HSE06 run on SrIn4Bi2 (space group C2/m) finished: theoretical bandgap energy = 0.00 eV
DSH run on Cs2SeF2Br4 (space group I4/mmm) finished: theoretical bandgap energy = 3.81 eV
HSE06 run on kesterite-type copper zinc tin sulfide, +3.6% biaxial strain in the (001) plane finished: theoretical bandgap energy = 1.32 eV
HSE06 run on K3Cu3P2 (space group R-3m), at 2 GPa finished: theoretical bandgap energy = 2.08 eV
r2SCAN run on Al2GeO (space group I-42d) finished: theoretical bandgap energy = 0.00 eV
HSE12s run on In3AlAsSb3 (space group Amm2) finished: theoretical bandgap energy = 0.41 eV
HSE06+D3(BJ) run on ScV3O4Br4 (space group Fmm2) finished: theoretical bandgap energy = 2.44 eV
MS-B86bl run on WHf2O6 (space group C2) finished: theoretical bandgap energy = 0.82 eV
LDA run on InGa2AlP4 (space group Cm) finished: theoretical bandgap energy = 1.31 eV
WC run on In3Al3P2Sb4 (space group P3m1), at 6 GPa finished: theoretical bandgap energy = 0.00 eV
r2SCAN+rVV10 run on L12 Ni3In, +1.2% uniaxial strain along [001] finished: theoretical bandgap energy = 0.00 eV; vs measured: unstrained Ni3In (P63/mmc): band gap = 0 eV (a metal, no gap)
SG4 run on PdSnSe2 (space group R-3m) finished: theoretical bandgap energy = 0.00 eV
HSEsol run on LuZr3In2 (space group P-3m1) finished: theoretical bandgap energy = 0.00 eV
HISS run on Li2AgZn (space group P4/mmm), at 6 GPa finished: theoretical bandgap energy = 0.00 eV
HSE06 run on CaMgSF2 (space group P4mm), on the lattice of SrMgSF2 finished: theoretical bandgap energy = 4.37 eV
HISS run on HfZrS2Te2 (space group Cm), +2% biaxial strain in the (100) plane, other dimensions held finished: theoretical bandgap energy = 0.86 eV
vdW-DF-cx run on InAgSn8 (space group C222), on the lattice of AgAuSn8 finished: theoretical bandgap energy = 0.00 eV
HSE06 run on Mg3TiAg4 (space group P4/mmm) finished: theoretical bandgap energy = 0.00 eV
PBEsol run on Ga5N2As3 (space group R3m) finished: theoretical bandgap energy = 0.00 eV
evGW@r2SCAN run on Sr2OTe (space group P4/nmm), on the lattice of Ba2OTe finished: theoretical bandgap energy = 3.78 eV
r2SCAN run on beta1-trinickel silicide, +2.25% shear strain between [110] and [001] finished: theoretical bandgap energy = 0.00 eV; vs measured: unstrained Ni3Si (Pm-3m): band gap = 0 eV (metallic, no gap)
LAK run on ZrMoZn4 (space group F-43m), +1% biaxial strain in the (111) plane finished: theoretical bandgap energy = 0.00 eV
optB88-vdW run on ordered Sn0.375Si0.125Ge0.5 (space group Amm2), +1% biaxial strain in the (100) plane, other dimensions held finished: theoretical bandgap energy = 0.00 eV
WC run on TiVZn4 (space group P4/mmm) finished: theoretical bandgap energy = 0.00 eV
mBJ run on Li2CdSiSe4 (space group I-4) finished: theoretical bandgap energy = 3.52 eV
r2SCAN run on SnGe2 (space group P-3m1), +0.5% biaxial strain in the (0001) plane finished: theoretical bandgap energy = 0.00 eV
HISS+SOC run on Nb3CuAu2Zn6 (space group Cmmm), -3.6% uniaxial strain along [010] finished: theoretical bandgap energy = 0.00 eV
WC run on ordered Cd0.25Zn0.75S (space group P-4m2) finished: theoretical bandgap energy = 1.63 eV; vs measured: Cd0.25Zn0.75S (alloy, P63mc): band gap = 3.2 eV (film, optical absorption)
vdW-DF2 run on CaO (calcia) (space group P63/mmc) finished: theoretical bandgap energy = 3.02 eV; vs measured: CaO (Fm-3m): band gap = 7.0 eV
HISS run on Sn3Si4C3 (space group R3m), +1% biaxial strain in the (0001) plane finished: theoretical bandgap energy = 0.00 eV
PBEsol+D3 run on K4H2ClBr (space group P2/m), -1.5% biaxial strain in the (001) plane finished: theoretical bandgap energy = 3.69 eV
HSE06 run on Cd3Hg3SeTe5 (space group Pmm2) finished: theoretical bandgap energy = 0.60 eV